Computed values

r2SCAN predicts that orthorhombic La$_3$NRu (Pnma) has a volume of 23.8 Å³/atom.

r2SCAN gives monoclinic AgNiY$_3$ (C2/m) a volume of 24.8 Å³/atom.

r2SCAN gives CuCrZrS4 (P2) a volume of 18.7 Å³/atom.

r2SCAN gives tetragonal BePa$_2$Pt$_4$Si$_3$ (P$\bar{4}$m2) a volume of 16.8 Å³/atom.

r2SCAN gives hexagonal In$_4$Mg$_5$ (P6$_3$/mcm) a volume of 23.1 Å³/atom.

r2SCAN predicts that tetragonal CuMn$_3$Ti$_4$ (P4/mmm) has a volume of 13.8 Å³/atom.

r2SCAN gives YZn9Al2 (I41/amd) a volume of 15.7 Å³/atom.

r2SCAN gives tetragonal AuY$_5$Zn$_4$ (P4/mmm) a volume of 22.7 Å³/atom.

r²SCAN+rVV10 predicts that monoclinic Br$_8$Hg$_2$PdTl$_2$ (C2/m) has a volume of 29.9 Å³/atom.

r2SCAN predicts that HfTi4Ru5 (P4/mmm) has a volume of 14.9 Å³/atom.

r2SCAN gives monoclinic GeInPt (C2/m) a volume of 19.0 Å³/atom.

r²SCAN+rVV10 predicts that alpha-BiI has a volume of 40.3 Å³/atom. In the lab, it shows a volume of 39.31 Å³/atom (diffraction).

r2SCAN predicts that orthorhombic LaS$_3$Y$_2$ (Immm) has a volume of 22.6 Å³/atom.

r2SCAN predicts that δ-AlLiO$_2$ has a volume of 7.8 Å³/atom. As measured, AlLiO2 (P41212) has a volume of 10.43 Å³/atom (345 K, diffraction).

r2SCAN predicts that Pd6Pt5Cu (Cmmm) has a volume of 14.8 Å³/atom.

r²SCAN+rVV10 gives orthorhombic Se$_4$Sr$_2$U (Pbam) a volume of 30.0 Å³/atom.

r2SCAN gives Nb2CoSi2 (C2/m) a volume of 14.2 Å³/atom.

r2SCAN predicts that tetragonal In$_2$La$_9$Mg (P4/mmm) has a volume of 33.1 Å³/atom.

r²SCAN+rVV10 predicts that orthorhombic Ba$_2$MnNpS$_5$ (Cmc2$_1$) has a volume of 26.1 Å³/atom.

r2SCAN gives tetragonal GaHfPd$_4$Zn$_2$ (P4/mmm) a volume of 15.1 Å³/atom.

r2SCAN predicts that rhombohedral F$_{12}$KRh$_3$Tl$_2$ (R$\bar{3}$m) has a volume of 15.8 Å³/atom.

r²SCAN+U gives monoclinic Mo$_9$O$_{26}$ (P2/c) a volume of 14.3 Å³/atom. In experiments on it, the volume is 13.86 Å³/atom (diffraction).

r²SCAN+U predicts that Tl3TiF6 (Immm) has a volume of 19.6 Å³/atom.

r²SCAN+rVV10 gives tetragonal Cu$_2$NiTe$_4$Zn (I$\bar{4}$2m) a volume of 25.0 Å³/atom.